Computed values

With r2SCAN+D4, we obtain for hexagonal CaAgBi(10-10) surface (No. 186) (film thickness 4.2 Å) a calculated E<sub>g</sub>^dir of 0.639 eV.
With DFT-HSE06, we obtain for orthorhombic Hg<sub>5</sub>Se<sub>3</sub>Te<sub>2</sub>(100) surface (No. 44) (film thickness 8.9 Å) (remark: doubtful: the cells may differ in a second way, such as a distortion that only some of them made, so their differences needn't come from the stated change) a calculated E<sub>g</sub>^dir of 1.316 eV.
With DFT-HSE06, we obtain for the (100) surface of Cd4HgS4Te (Imm2) (4.2 Å film) a calculated E<sub>g</sub>^dir of 2.090 eV.
With HISS, we obtain for monoclinic Na<sub>4</sub>GaI<sub>5</sub>(010) surface (No. 12) (film thickness 9.1 Å) a calculated E<sub>g</sub>^dir of 4.030 eV.
With r2SCAN+rVV10, we obtain for the (010) surface of LaCoC2 (Cc) (8.1 Å film) (remark: doubtful: the gap is so narrow that the bands may be crossed or inverted) a calculated E<sub>g</sub>^dir of 0.282 eV.
In experiments on bulk CdTe (F-43m), the band gap is 1.5 eV (bulk). With DFT-PBEsol, we obtain for tetragonal CdTe(100) surface (No. 136) (film thickness 11.9 Å) a calculated E<sub>g</sub>^dir of 1.284 eV.
Calculations on the (100) surface of Cs2PtH4 (P42/mnm) (12.2 Å film) with DFT-HSE06 yield a calculated E<sub>g</sub>^dir of 3.965 eV.
With DFT-HSE06, we obtain for tetragonal In<sub>2</sub>PBi(110) surface (No. 122) (film thickness 8.9 Å) a calculated E<sub>g</sub>^dir of 1.205 eV.
Experimentally, bulk ZnSnO3 (R-3) has an optical gap of 3.7 eV (at an unstated temperature, by optical absorption). Calculations on ilmenite ZnSnO<sub>3</sub>(10-11) surface (film thickness 8.7 Å) with DFT-HSE06 yield a calculated E<sub>g</sub>^dir of 2.994 eV.
Experimentally, bulk LiCl (NaCl structure, Fm-3m) has a band gap of 9.4 eV. With DFT (LDA), we obtain for the (110) surface of LiCl (F-43m) (11.5 Å film) a calculated E<sub>g</sub>^dir of 5.771 eV.
Calculations on a sheet of USbAsO6 (Cm) (2 layers) with HISS yield a calculated E<sub>g</sub>^dir of 3.513 eV.
With HISS, we obtain for orthorhombic P<sub>4</sub>N<sub>6</sub>O(010) surface (No. 58) (film thickness 3.4 Å) a calculated E<sub>g</sub>^dir of 2.776 eV.
Calculations on tetragonal Rb<sub>2</sub>CuAuCl<sub>6</sub>(100) surface (No. 139) (film thickness 7.0 Å) with DFT-HSE06 yield a calculated E<sub>g</sub>^dir of 2.074 eV.
Calculations on a nanosheet of triclinic ReSTe (No. 2) (1L) with HSE06+D3 yield a calculated E<sub>g</sub>^dir of 1.681 eV.
With DFT-HSE06, we obtain for rhombohedral Rb<sub>2</sub>K<sub>2</sub>BeAs<sub>2</sub>(11-20) surface (No. 166) (film thickness 14.2 Å) a calculated E<sub>g</sub>^dir of 0.864 eV.
Calculations on RbHS (P21/m) with HSE12s yield a calculated E<sub>g</sub>^dir of 4.222 eV.
Calculations on pyrite-type PbO<sub>2</sub>(001) surface (film thickness 8.1 Å) with DFT (LDA) yield a calculated E<sub>g</sub>^dir of 0.372 eV.
Calculations on orthorhombic BaCaCdAs<sub>2</sub>(100) surface (No. 36) (film thickness 6.6 Å) with DFT-PBEsol yield a calculated E<sub>g</sub>^dir of 0.411 eV.
As measured, Mg3N2 (Ia-3) has a band gap of 2.8 eV. Calculations on hexagonal Mg<sub>3</sub>N<sub>2</sub> (No. 194) with DFT (LDA) yield a calculated E<sub>g</sub>^dir of 1.262 eV.
With HISS, we obtain for orthorhombic Zn<sub>2</sub>CdTe<sub>3</sub>(100) surface (No. 36) (film thickness 6.6 Å) a calculated E<sub>g</sub>^dir of 3.333 eV.
Calculations on Cd2Zn2S3Te (R3m) with N12-SX yield a calculated E<sub>g</sub>^dir of 0.627 eV.
Calculations on rhombohedral MgZnSSe(11-20) surface (No. 160) (film thickness 6.0 Å) with DFT-PBEsol yield a calculated E<sub>g</sub>^dir of 2.499 eV.
Calculations on a sheet of Ge3AsP2 (C2/m) (2 layers) with sX-LDA yield a calculated E<sub>g</sub>^dir of 1.485 eV.
With DFT-r2SCAN, we obtain for orthorhombic Pb<sub>2</sub>CdS<sub>3</sub>(100) surface (No. 44) (film thickness 8.4 Å) a calculated E<sub>g</sub>^dir of 1.581 eV.